Crystal, Space group, Method, Modulus of elasticity in shear [GPa], Young's modulus [GPa], Poisson's ratio ν, Calculated density [g/cm^3], Modulus of hydrostatic compression [GPa], A^U, experimental value
La₂Ir₄GaAs₃, P4̄m2, r²SCAN, 59.5, 159, 0.34, 12, 163, 0.20, -
Sc₃Pd₂PtIn₃, P6̄2m, r²SCAN, 32.0, 87.4, 0.37, 8.40, 105, 0.64, -
Sc6CS5, C2/m, r²SCAN, 72.6, 177, 0.22, 3.60, 106, 0.25, -
Mn₂CoIr, I4̄m2, r²SCAN, 91.9, 231, 0.26, 11.5, 157, 1.5, -
ZnIrTaO₆, P4₂nm, r²SCAN, 87.9, 232, 0.32, 8.87, 211, 1.3, -
Sc₂Rh₄Pt₂B, I4/mmm, r²SCAN, 94.5, 248, 0.31, 11.6, 218, 0.06, -
C₈H₉NO₄S, P1̄, r2SCAN+rVV10, 5.1, 13.4, 0.31, 1.60, 11.4, 6.8, -
Zr₃Cu₂In₃, P6̄2m, r²SCAN, 49.6, 129, 0.30, 7.90, 109, 1.5, -
K₃GaO₃, C2/m, r²SCAN, 18.3, 48.2, 0.32, 3.15, 42.7, 1.8, -
AgInGeTe4, I-4, r2SCAN+rVV10, 17.0, 43.4, 0.28, 5.96, 32.5, 0.89, -
MgCoGe₂, Cmcm, r²SCAN, 60.8, 153, 0.26, 6.30, 105, 0.50, -
SrCu2(TeO3)2Cl2, P21, r²SCAN, 25.7, 65.9, 0.28, 4.88, 50.6, 0.78, -
CaCu5-type LaNi₅, -, r²SCAN, 62.2, 164, 0.31, 8.56, 146, 0.20, "shear modulus = 59.2 GPa (ultrasound), Young's modulus = 162.8 GPa (0 K, resonant ultrasound), Poisson's ratio = 0.31 (ultrasound), density = 8.3 g/cm³, bulk modulus = 127 GPa (hexagonal)"
Hf₄BN₃, Pm3̄m, r²SCAN, 178, 433, 0.21, 13.1, 251, 0.07, -
LiSr₂Si₃, Fddd, r²SCAN, 38.0, 90.1, 0.19, 3.07, 46.7, 0.23, -
Sr₂Pd₄CuGe₃, P4̄m2, r²SCAN, 25.6, 70.4, 0.38, 7.54, 95.0, 1.0, -
HfZrCu4Al2, P-6m2, r²SCAN, 78.8, 200, 0.27, 7.94, 143, 0.00, -
Mn2GaCr3S8, R-3m, r²SCAN, 37.5, 98.5, 0.31, 3.77, 87.6, 0.42, -
Sr₂RuGa₆, P3̄m1, r²SCAN, 26.7, 69.4, 0.30, 6.30, 56.2, 0.82, -
Ca₂NiGa, R3m, r2SCAN+rVV10, 7.0, 19.6, 0.39, 3.23, 27.4, 3.5, -
MgNiPdGa, F4̄3m, r²SCAN, 32.2, 89.4, 0.39, 7.80, 135, 8.4, -
sillenite Bi₁₂SiO₂₀, -, r²SCAN, 31.1, 80.2, 0.29, 9.08, 63.5, 0.78, "shear modulus = 33 GPa, Young's modulus = 84 GPa, Poisson's ratio = 0.28, density = 9.21 g/cm³ (single crystal, 298 K), bulk modulus = 63 GPa (powder, synchrotron X-ray diffraction under pressure)"
Ti₅AgGa₃, P6₃/mcm, r²SCAN, 67.1, 170, 0.27, 6.36, 122, 0.29, -
Sr₃Ga₂S₆, C2/c, r²SCAN, 21.3, 54.1, 0.27, 3.63, 39.3, 0.65, -
BaAg₂SiSe₃S, P1, r2SCAN+rVV10, 17.7, 46.8, 0.32, 5.40, 40.8, 0.70, -
ScRu6Al5, Immm, r²SCAN, 98.7, 255, 0.29, 7.89, 205, 0.12, -
Mg₂Ti₂Rh₃, R3̄m, r²SCAN, 49.1, 129, 0.31, 6.47, 112, 0.54, -
TaO2, I41/a, r²SCAN, 102, 272, 0.33, 10.1, 263, 0.59, "TaO2 (tetragonal, P42/mnm): density = 10 g/cm³ (298 K)"
orthorhombic Ag₂Se, -, r²SCAN, 13.8, 38.8, 0.40, 8.11, 63.7, 0.73, density = 8 g/cm³
BaRhPt2Ga4, R-3m, r²SCAN, 35.9, 95.0, 0.32, 9.84, 85.4, 2.5, -
InPSe₃S, P1, r2SCAN+rVV10, 13.2, 33.6, 0.27, 4.28, 24.0, 2.2, -
Ba2Ag2NiO2Se2, I4/mmm, r²SCAN, 36.3, 92.7, 0.28, 6.89, 65.3, 0.59, -